Computed values

At the revPBE level, Na2TaNbO6 (P4/mmm, #123) (remark: doubtful) shows an orientationally averaged effective hole mass (harmonic average) of 1.656 m_0.
At the r²SCAN+D3(BJ)-ATM level, the (10-10) surface of Al5GaAs6 (P31m) (18.2 Å film) (remark: doubtful: it includes the strain energy of another functional's geometry) shows a surface energy γ of 0.9 J/m2.
At the BLYP level, a (100)-oriented surface of LaIrSi3 (I4mm, #107) (film thickness 8.5 Å) shows a work function Φ of 3.7 eV.
At the GGA-PBEsol level, a C_{Ge}^{0} center (site 1 of 3) in 6H-GeC (P6_3mc, #186) (C-rich limit, 36-atom supercell) (remark: doubtful: it includes the strain energy of another functional's geometry) shows an E_form of 3.4 eV.
At the GGA-PBE level, defect pyrochlore CsW2O6 shows a mean density of states in a window of roughly ±0.4 eV centred on EF of 0.501 states/eV per atom.
At the GGA-PBE level, a P_{i}^{0} center in InP (I-4m2, #119) (biaxially strained by -1.5% in the (001) plane, supercell of 32 atoms, phosphorus-rich) shows an E_form of 3.2 eV.
At the r²SCAN level, alpha-quartz GeO2 (P3_221, #154) shows an atomic volume of 14 Å^3/atom. In experiments on GeO2 (P3221), the volume is 13.53 Å³/atom (diffraction).
At the PBE0 level, an As_{Sb}^{0} center (next to 2 Al and 2 B) in BAlSbAs (P1, #1) (calculated in a cell of 48 atoms) shows a theoretical widest DOS gap near the Fermi level EF of 1.338 eV and a theoretical E_LUMO − E_HOMO of 1.338 eV.
According to HSEsol, TaNbV2O10 (Pm, #6) has a theoretical band-gap energy of 2.8 eV.
According to GGA-PBE, a (11-20)-oriented surface of ordered Sn0.25Si0.25Ge0.5 (P3m1, #156) (6.2 Å thick hydrogen-passivated film) has a distance between the slab's top and bottom atomic planes, not counting H of 4.329 angstrom and a minimum interatomic distance excluding H atoms of 2.428 angstrom.
According to LDA, In4GaP2Sb3 (Cm, #8) has a formation energy per atom of -0.1 eV atom⁻¹.
At the PW91 level, a (010)-oriented surface of Ge2Sb2Te5 (Cm, #8) (film thickness 12.0 Å) shows an electron affinity (EA) of 4.1 eV.
According to LDA, ZrMo2O8 (P-3m1, #164) (remark: doubtful: it includes the strain energy of another functional's geometry) has a formation energy per atom of -2.6 eV atom⁻¹.
According to GGA-PBE, a (100)-oriented surface of Mg4PdZn (C2/m, #12) (film thickness 15.2 Å) has a work function Φ of 3.2 eV.
At the r²SCAN+rVV10 level, a (001)-oriented surface of ordered Ta0.6Nb0.4 (C2/m, #12) (film thickness 15.4 Å) (remark: doubtful: it includes the strain energy of another functional's geometry) shows a surface energy γ of 2.7 J/m2.
At the r²SCAN level, a Hf_{Sc} center (site 1 of 2) in Sc2InAlN4 (Cm, #8) (25% Hf doping) shows a theoretical widest DOS gap near the Fermi level EF of 1.586 eV and a theoretical E_LUMO − E_HOMO of 0.000 eV.
At the EAM (force field) level, a (11-20)-oriented surface of NiAg (P-6m2, #187) (film thickness 5.4 Å) shows a surface energy γ of 1.2 J/m2.
At the GGA-PBEsol level, a (11-20)-oriented surface of Al3BiAsSb (P3m1, #156) (film thickness 4.3 Å) shows an electron affinity (EA) of 3.7 eV.
According to r²SCAN, Ir substituting for Ni in B20 NiSi (P213) (1 in 16) has an energy of substitution of -0.5 eV.
At the GGA-PBEsol level, an atomically thin sheet of Hf3S4Se2 shows an electron affinity (EA) of 5.1 eV.
At the HSE06@PBE level, a (001)-oriented surface of CdAs (Pbca, #61) (film thickness 8.2 Å) shows a theoretical minimum direct band gap of 1.224 eV.
According to PBE+D3(BJ), Hf2ZrSe3Te3 (Cm) has an atomic volume of 27 Å^3/atom.
According to HSE06@PBE, a Ga_{Al} center (next to 4 As) in Al3InPAs3 (Pm, #6) (substituted fraction x = 1/12) has a theoretical widest DOS gap near the Fermi level EF of 2.146 eV and a theoretical E_LUMO − E_HOMO of 2.146 eV.
According to r²SCAN, ordered In0.4Ga0.6Sb (Cm, #8) has a unit-cell parameter a of 7.721 angstrom, a b of 4.462 angstrom and a cell parameter along the c axis of 18.45 angstrom.
According to RPBE+D3, an O_{F} center (site 3 of 3) in ordered Cd0.25Mg0.75F2 (C2/m, #12) (12.5% O doping) has a total spin moment per cell of 1 Bohr magnetons and a largest atomic spin magnetic moment of 0.520 Bohr magnetons.
According to LDA, a V_{Se}^{0} center (site 3 of 3) in HfSSe (Cm, #8) (27-atom simulation cell, with respect to the elemental phases) (remark: doubtful: it includes the strain energy of another functional's geometry) has an E_form of 3.4 eV.
According to HSE, an atomically thin sheet of BiSb3Se3Te3 (Cm, #8) (2 layers thick) (remark: doubtful: the step to a band edge, which was taken from another method's bands, may not hold here) has a theoretical minimum direct band gap of 0.302 eV.
According to revPBE+D3(BJ), a (110)-oriented surface of B3 AlP (film thickness 7.8 Å) has an ionization energy of 5.7 eV.
According to GGA-PBEsol, the (10-10) surface of AuCdSn2 (P-3m1) (7.8 Å film) has a mean distance to the closest neighbouring atom of 2.782 angstrom, a film thickness t from the outermost nuclear positions of 6.144 angstrom and a minimum interatomic distance of 2.775 angstrom.
According to r²SCAN, LaSi2NbO8 (I-4m2, #119) has a unit-cell parameter a of 6.889 angstrom and a cell parameter along the c axis of 5.997 angstrom.
According to GGA-PBE, Ba2SeS3 (P1) has a mean electronic dielectric constant ε∞ of 5.678 and a n∞ (orientational average) of 2.383.
According to SevenNet-0+D3(BJ) (machine-learned potential), a V_{Li}^{0} center (11-fold site) in Li3Bi (P6_3/mmc, #194) (Li-rich limit, 24-atom supercell) has an E_form of 1.1 eV.